Calculated properties

L12 Rh₃Ta, uniaxial [110] strain of -2.4% / PET-OMAD-S (machine-learned potential) / lowest optical phonon at the zone centre (negative if imaginary) 132.8 cm⁻¹
GeO₄Ti [Pmc2₁, orthorhombic] / MACE-MPA-0+D3(BJ) (machine-learned potential) / volume 12.3 Å³/atom
Ni₂Sn intermetallic [Fd3̄m, cubic] / r2SCAN / theoretical band gap 0.00 eV
barium silver sulfide (BaAg₂S₂) [I4/mmm, tetragonal] / PET-OMAD-S (machine-learned potential) / volume 21.7 Å³/atom; vs lab value: BaAg2S2 (P-3m1): volume = 23.97 Å³/atom (diffraction)
PSiTe₂Zr₂ [P4̄m2, tetragonal] / rVV10 / lowest optical phonon at the zone centre (negative if imaginary) 61.22 cm⁻¹
germanium carbide [R3̄m, rhombohedral], (0001) biaxial strain, ε = -0.5% / HSE12s / theoretical smallest direct gap 2.824 eV
GaO₃Sb [R3m, rhombohedral], external pressure of 1.5 GPa / PBEsol / lowest optical phonon at the zone centre (negative if imaginary) 174.0 cm⁻¹ / mean electronic relative permittivity 5.345 / long-wavelength refractive index (mean over directions) 2.312 / birefringence (extraordinary less ordinary index) -0.121
BaSr₂Zn intermetallic [P4mm, tetragonal] / HSE06 / theoretical band gap 0.00 eV